Calculated properties

When B19 TiAu martensite (+1.5% biaxial strain in (001), no Poisson relaxation) is calculated with rVV10, the mean density of states in a window of roughly ±0.2 eV centred on E_F is 0.975 states/eV per atom, the ⟨v_F⟩ is 2.859 10⁵ m/s, the degree of spin polarisation around E_F is 21.55 %, the highest spin magnetic moment among all atomic sites is 0.706 μB, the strain energy is 6.216 meV/atom and the ⟨σ_∥⟩ (tension positive) is 3.959 GPa. Experimentally, unstrained TiAu (orthorhombic Pmma) has an ordered moment of 0.15 μB (for Ti, neutron diffraction).
When Zr2Ti2GeSi (P4mm) (-1% biaxial strain parallel to (001)) is calculated with DFT-PBEsol, the mean density of states in a window of roughly ±0.2 eV centred on E_F is 0.838 states/eV per atom, the strain energy is 3.161 meV/atom and the ⟨σ_∥⟩ (tension positive) is -2.874 GPa.
When Ti2Ni (I4/mmm) (+2.4% biaxial strain in (001), no Poisson relaxation) is calculated with DFT (LDA), the mean density of states in a window of roughly ±0.2 eV centred on E_F is 0.751 states/eV per atom, the ⟨v_F⟩ is 3.458 10⁵ m/s, the strain energy is 17.46 meV/atom and the ⟨σ_∥⟩ (tension positive) is 8.106 GPa.
When Ti2PdNiZn2In2 (P-4m2) (in the unit cell of Zr2PdNiZn2In2) is calculated with DFT-HSE06, the mean density of states in a window of roughly ±0.2 eV centred on E_F is 0.390 states/eV per atom.